[DFT-PBEsol] Lu2Si2O7 in C2/m: volume = 12.5 Å^3/atom [experimental value: volume = 12.51 Å³/atom (293 K, diffraction)]
[PBEsol+D3] thortveitite-type indium germanate: volume = 13.1 Å^3/atom [experimental value: volume = 12.54 Å³/atom (diffraction)]
[DFT (LDA)] zinc-blende ZnS: volume = 19.0 Å^3/atom [experimental value: volume = 19.84 Å³/atom (diffraction)]
[MACE-MPA-0 (machine-learned potential)] Pb3ZrSn2O9 in Amm2: volume = 14.7 Å^3/atom